1. GaIn6As7 (R3m), biaxially strained by +0.5% in the (0001) plane: LDA volume 27.1 Å3/atom
2. Bi2Lu2AsCl (P3m1): r²SCAN+D3(BJ) volume 28.1 Å3/atom
3. MoTi (Cmmm), uniaxially strained by -1.6% along [010]: SevenNet-l3i5 (machine-learned potential) volume 16.0 Å3/atom
4. marcasite-type iron diselenide: PET-MAD-S 1.6 (machine-learned potential) volume 16.5 Å3/atom; vs measured: volume 16.48 Å³/atom (50 K, diffraction)
5. TiNiGe2 (Pmn21): PBE volume 15.1 Å3/atom
6. TiSiC2 (P3m1), biaxially strained by +1.2% in the (0001) plane: PBE volume 11.9 Å3/atom
7. Cd6STe5 (P-4m2): r2SCAN volume 33.4 Å3/atom
8. NaLiTa2O6 (R3), -0.75% uniaxial strain along [0001]: MACE-MPA-0 (machine-learned potential) volume 11.7 Å3/atom
9. barium metaantimonate (P-31m), biaxially strained by +1.2% in the (0001) plane: r2SCAN volume 16.0 Å3/atom; vs measured: unstrained BaSb2O6 (P-31m): volume 15.59 Å³/atom (294 K, diffraction)
10. Ni7Si4 (P-6m2): PBEsol volume 11.1 Å3/atom
11. tungsten(IV) oxide (P3221), pressurized to 9 GPa: PBE volume 11.5 Å3/atom; vs measured: WO2 (P21/c) at ambient pressure: volume 11.09 Å³/atom (diffraction)
12. BiSe (Fm-3m): PET-OMat-S (machine-learned potential) volume 29.0 Å3/atom; vs measured: volume 26.87 Å³/atom (diffraction)
13. RuWSi (P-62m): PBE volume 14.2 Å3/atom
14. GeSn2N4 (P21/m): PET-OMat-S (machine-learned potential) volume 15.6 Å3/atom
15. 6H-zinc(II) selenide (P63mc), uniaxially strained by +3% along [1-100]: Stillinger-Weber (force field) volume 23.0 Å3/atom; vs measured: unstrained ZnSe (F-43m): volume 22.76 Å³/atom (diffraction)
16. Ba2PCl (R-3m), uniaxially strained by -0.8% along [11-20]: revPBE+D3(BJ) volume 34.8 Å3/atom; vs measured: unstrained Ba2PCl (R-3m): volume 35.15 Å³/atom (diffraction)
17. InGa2Bi3 (I-4m2), +1% biaxial strain in the (001) plane: PET-OMAD-S (machine-learned potential) volume 33.9 Å3/atom
18. ZrHfI4Cl4 (P2): SevenNet-l3i5+D3(BJ) (machine-learned potential) volume 34.1 Å3/atom
19. Pb3GeSn2 (Imm2): r2SCAN volume 36.3 Å3/atom
20. Sr2TiGeO6 (Fm-3m), at 5 GPa: MACE-MPA-0 (machine-learned potential) volume 11.4 Å3/atom
21. Zn2CdMg3O6 (P3m1), pressurized to 2.5 GPa: PBEsol volume 9.9 Å3/atom
22. GaIn5NAs5 (P3m1): MACE-MPA-0 (machine-learned potential) volume 26.7 Å3/atom
23. Ti4S7Se (R3m): PBEsol volume 18.9 Å3/atom
24. AlB2-type ScB2 (P6/mmm), at 6 GPa: PBE volume 9.8 Å3/atom; vs measured: ScB2 (P6/mmm) at ambient pressure: volume 10.08 Å³/atom (diffraction)
25. GaIn3Se3S (P3m1), biaxially strained by +3% in the (0001) plane: LDA volume 27.1 Å3/atom
26. CdMgTe2 (R3m): PBE volume 35.1 Å3/atom
27. TaNbC2 (R-3m): r2SCAN volume 11.2 Å3/atom
28. Ru2SrBaO6 (Amm2), uniaxially strained by +1.5% along [100]: PBE volume 13.0 Å3/atom
29. Fe4Cr (C2/m): MEAM (force field) volume 11.8 Å3/atom
30. MgSiO3 (R32), +2.4% uniaxial strain along [1-100]: MACE-MPA-0+D3(BJ) (machine-learned potential) volume 8.8 Å3/atom; vs measured: unstrained MgSiO3 (Pbca): volume 10.40 Å³/atom (diffraction)
31. titanium(IV) sulfide (P-3m1), biaxially strained by -1.2% in the (0001) plane: r²SCAN+rVV10 volume 18.9 Å3/atom; vs measured: unstrained TiS2 (P-3m1): volume 18.96 Å³/atom (diffraction)
32. SnSi3 (Pmn21): PBE volume 23.8 Å3/atom